Compound & Symmetry & Case & lab value & Functional & Remark & Result \\
\hline
Al$_2$PAs & Pmm2, no. 25 & Te-for-As substitution (site 3 of 3), 1 out of 6 & - & r2SCAN & - & computed widest gap near the Fermi level 1.246 eV; computed gap between filled and empty levels 0.000 eV \\
BaAu$_2$SnS$_4$ & I222, no. 23 & O-for-S substitution, 1 out of 16 & - & DD-r2SCANH & - & computed widest gap near the Fermi level 2.214 eV; computed gap between filled and empty levels 2.214 eV \\
CsLaTe$_2$ & R3m, no. 160 & S-for-Te substitution (site 1 of 2), 1 out of 14 & - & HSE06 & - & computed widest gap near the Fermi level 2.516 eV; computed gap between filled and empty levels 2.516 eV \\
Ca3SiO & Imma & P substituting for Si, 1 in 8 & undoped Ca3SiO (Imma): band gap = 0.87 eV (powder, diffuse reflectance) & HSE06 & - & computed widest gap near the Fermi level 0.646 eV; computed gap between filled and empty levels 0.000 eV \\
rhombohedral Ba$_2$BiTaO$_6$ & - & Cs-for-Ba substitution, 1 out of 8 & Ba2BiTaO6 (R-3): band gap = 3.2 eV (film, 40 nm, optical absorption) & HSE06 & - & computed widest gap near the Fermi level 3.773 eV; computed gap between filled and empty levels 0.000 eV \\
IrBiSe & P213 & Sn substituting for Bi, 1 in 8 & - & LDA & - & computed widest gap near the Fermi level 0.477 eV; computed gap between filled and empty levels 0.000 eV \\
NaAgF$_6$ & R-3, no. 148 & K-for-Na substitution, 1 out of 4 & - & MS2 & - & computed widest gap near the Fermi level 2.106 eV; computed gap between filled and empty levels 2.106 eV \\
La$_2$ScFeO$_6$ & P-1, no. 2 & neutral Li interstitial defect, 30 atoms/cell & - & r2SCAN+rVV10 & not the ground state & computed widest gap near the Fermi level 1.181 eV; computed gap between filled and empty levels 0.000 eV \\
Ga$_3$Al$_2$As$_3$Sb$_2$ & C2, no. 5 & - & - & HSE06 & - & computed widest gap near the Fermi level 1.041 eV; computed gap between filled and empty levels 1.041 eV \\
Sr3CaO4 & Pm-3m & As substituting for O (next to 2 Ca and 4 Sr), 1 in 16 & - & r2SCAN50 & doubtful & computed widest gap near the Fermi level 3.834 eV \\
GaAl$_3$P$_3$As & Cm, no. 8 & Ge-for-Ga substitution, 1 out of 4 & - & SCAN+rVV10 & - & computed widest gap near the Fermi level 1.583 eV; computed gap between filled and empty levels 0.000 eV \\
MgMnVP2O8F2 & P-1 & - & - & r2SCAN & - & computed widest gap near the Fermi level 0.843 eV; computed gap between filled and empty levels 0.000 eV \\